Simulation summary

Calculations on monoclinic Co3NiCu2 (Cm, no. 8) (+2% uniaxial strain along [010]) with DFT-PBE yield an average DOS within approximately ±0.2 eV of the Fermi level of 1.003 states/eV per atom, a spin polarisation near the Fermi level of -65.98 %, a largest local magnetic moment (spin contribution) of 1.686 μ_B, a total energy per atom referenced to zero strain of 2.519 meV/atom and a uniaxial stress (+ tensile, − compressive) of 3.720 GPa. With DFT-r2SCAN, we obtain for monoclinic ordered PbS0.9Se0.1 (C2/m, no. 12) a mean atomic volume of 26.9 Å^3/atom. Calculations on GeC3O8 (C2) (+4.5% biaxial strain in the (001) plane, other dimensions held) with optB88-vdW yield a directionally averaged hole effective mass (harmonic mean) of 2.136 mₑ. With rev-vdW-DF2, we obtain for rhombohedral TiNbCN (R3m, no. 160) an average DOS within approximately ±0.2 eV of the Fermi level of 0.353 states/eV per atom and an average band velocity magnitude at EF of 6.116 10⁵ m/s. Calculations on tetragonal BVO4 (I-4, no. 82) (+0.8% uniaxial strain along [110]) with DFT-PBEsol yield a ⟨ε⊥⟩ of -0.023 %. With DFT (LDA), we obtain for monoclinic Sr2HfRuO6 (C2/m, no. 12) (remark: doubtful: it includes the strain energy of another functional's geometry) a ΔHf of -2.96 eV atom⁻¹. With MACE-MPA-0 (machine-learned potential), we obtain for hexagonal Pd3Ni3GeSi2 (P-6, no. 174) a ΔHf of -0.57 eV atom⁻¹. Calculations on AlRu (Pm-3m) (on the lattice of HfRu) with DFT-PBE yield an average DOS within approximately ±0.2 eV of the Fermi level of 1.074 states/eV per atom and an average band velocity magnitude at EF of 4.321 10⁵ m/s. Calculations on rhombohedral GeSn2N4 (R3m, no. 160) with DFT-PBEsol yield an elastic stiffness coefficient c33 of 387.0 GPa, an elastic stiffness coefficient c44 of 94.43 GPa, a Voigt-Reuss-Hill Poisson ratio ν_VRH of 0.256, a calculated Vickers hardness (empirical relation) of 16.53 GPa, a polycrystalline longitudinal sound velocity of 6.831 km/s and a transverse elastic wave velocity in the polycrystal of 3.913 km/s. With MEAM (force field), we obtain for TiN (+1.6% biaxial strain in the (111) plane) a total energy per atom referenced to zero strain of 9.022 meV/atom and an average in-plane stress (σxx + σyy)/2 (tensile > 0) of 9.176 GPa. With DFT-PBEsol, we obtain for monoclinic ordered AlSe0.25S0.75 (Pm, no. 6) a min. optical phonon freq. at Γ (imag. as negative) of 65.34 cm⁻¹. Calculations on orthorhombic SrSnO3 (Imma, no. 74) with PBEsol+D3(BJ) yield an energy relative to the Pm-3m phase of -46.74 meV/atom. Calculations on rhombohedral MgZn5O6 (R3, no. 146) (+2% biaxial strain in the (0001) plane) with DFT-PBEsol yield an a-axis lattice constant of 5.728 Å, a unit cell dimension c of 15.28 Å, a density of 5.130 g/cm3, an average nearest-neighbor distance of 1.986 Å, a minimum first-shell coordination distance d_min of O of 1.985 Å and a maximum distance from O to its first-shell neighbors of 2.008 Å. With WC, we obtain for tetragonal ordered RuGe0.5Si0.5 (P4/mmm, no. 123) an average DOS within approximately ±0.2 eV of the Fermi level of 0.172 states/eV per atom and an average band velocity magnitude at EF of 8.039 10⁵ m/s. Calculations on rhombohedral LaGaO3 (R-3c, no. 167) (+1.5% biaxial strain in the (0001) plane) with rev-vdW-DF2 yield a calculated minimum direct energy gap of 3.410 eV. As measured, unstrained LaGaO3 (Pnma) has a band gap of 4.4 eV. Calculations on monoclinic In2Al4NP5 (Cm, no. 8) (+0.75% uniaxial strain along [100]) with DFT-r2SCAN yield an a-axis lattice constant of 20.24 Å, a b-axis length of 3.818 Å, a unit cell dimension c of 6.664 Å, a density of 3.463 g/cm3, an average nearest-neighbor distance of 2.255 Å and a minimum first-shell coordination distance d_min of In of 2.239 Å. Calculations on orthorhombic RuZr2NbN4 (Cmmm, no. 65) with DFT-PBEsol yield a ΔHf of -1.09 eV atom⁻¹. With GFN1-xTB (tight binding), we obtain for 6H-SiC (P6_3mc, no. 186) (started as P63mc) a calculated band gap of 2.27 eV. In experiments on it, the band gap is 3.0 eV (6H, 300 K). Calculations on tetragonal CdPbSe2 (P4mm, no. 99) with MACE-MPA-0 (machine-learned potential) (remark: doubtful: it includes the strain energy of another functional's geometry) yield a ΔHf of -0.33 eV atom⁻¹. Calculations on hexagonal MgHfHg6 (P-6m2, no. 187) with DFT-r2SCAN yield an average DOS within approximately ±0.2 eV of the Fermi level of 0.460 states/eV per atom. With PET-OMat-S (machine-learned potential), we obtain for tetragonal SrZrO3 (I4/mcm) a mean atomic volume of 14.2 Å^3/atom. In the lab, SrZrO3 (Pnma) shows a volume of 13.79 Å³/atom (diffraction). With DFT (LDA), we obtain for tetragonal LaYCuS4 (I4mm, no. 107) (at 20 GPa) an average DOS within approximately ±0.2 eV of the Fermi level of 0.187 states/eV per atom. With rev-vdW-DF2, we obtain for trigonal TiMo3Se3Te5 (P3m1, no. 156) (-1.5% biaxial strain in the (0001) plane) an a-axis lattice constant of 3.435 Å, a unit cell dimension c of 27.31 Å, a density of 7.202 g/cm3, an average nearest-neighbor distance of 2.637 Å, a minimum first-shell coordination distance d_min of Mo of 2.555 Å and a maximum distance from Mo to its first-shell neighbors of 2.727 Å. Calculations on hexagonal ScCo4Si (P-6m2, no. 187) with DFT-r2SCAN yield a net magnetization of 0.94 μB/atom.